Calculated properties

Co3FePdNi3 (#99) / EAM (force field) / cell volume per atom 12 Å3/atom
ScZn4As2 (#136) / PBEsol / cell volume per atom 17 Å3/atom
HfPt2Ni (I4/mmm) / PET-OMat-S (machine-learned potential) / cell volume per atom 15 Å3/atom
GeGaPSe (#156) / HSE06+D3(BJ) / cell volume per atom 22 Å3/atom
Ti3Co2PdSi3 (Amm2) / r2SCAN / cell volume per atom 13 Å3/atom
Pt2Al3 (P-3m1), +1.2% uniaxial strain along [0001] / MEAM (force field) / cell volume per atom 16 Å3/atom
Co4Sn (#166) / PET-OMat-S (machine-learned potential) / cell volume per atom 13 Å3/atom
La2OsCuSi4 (#38) / SevenNet-0 (machine-learned potential) / cell volume per atom 19 Å3/atom
Sr3Ni (#182) / PBEsol / cell volume per atom 39 Å3/atom
SrP6 (#70) / SCAN+rVV10 / cell volume per atom 21 Å3/atom
RhAg3Pd2 (#123) / r2SCAN / cell volume per atom 16 Å3/atom
Ba2CaSeO6 (#225) / MACE-MPA-0 (machine-learned potential) / cell volume per atom 14 Å3/atom
Cs3RhF6 (#12), uniaxial strain ∥ [010]: -2% / r2SCAN / cell volume per atom 21 Å3/atom
Li2ZnSnS4 (#112) / PBEsol / cell volume per atom 21 Å3/atom
C18H10S4 (#2) / HSE06+D3 / cell volume per atom 13 Å3/atom
Sn2Cd3SeTe4 (#8) / PBEsol / cell volume per atom 34 Å3/atom
MoSi7C8 (P3m1) / r2SCAN / cell volume per atom 11 Å3/atom
Ag2AlFeCl6I2 (#1), non-spin-polarized / PBEsol / cell volume per atom 29 Å3/atom
Heusler VCo2Ga / r2SCAN / cell volume per atom 12 Å3/atom; vs experimental value: volume 12.08 Å³/atom (diffraction)
SiSn (F-43m) / LDA / cell volume per atom 26 Å3/atom
SrCaZnP2 (#36), -2% isotropic strain within the (001) plane / r2SCAN / cell volume per atom 23 Å3/atom
ordered Rb1.5K0.5CuSb (#6) / PET-MAD-S 1.6+D3(BJ) (machine-learned potential) (remark: doubtful: it relaxed to a cell whose proportions differ from the given one's by over 8%) / cell volume per atom 34 Å3/atom
Ga2Al4N3As3 (#8), uniaxial strain ∥ [010]: +2% / r2SCAN / cell volume per atom 16 Å3/atom
ordered NaSi0.75Ge0.25 (#25) / PBEsol / cell volume per atom 24 Å3/atom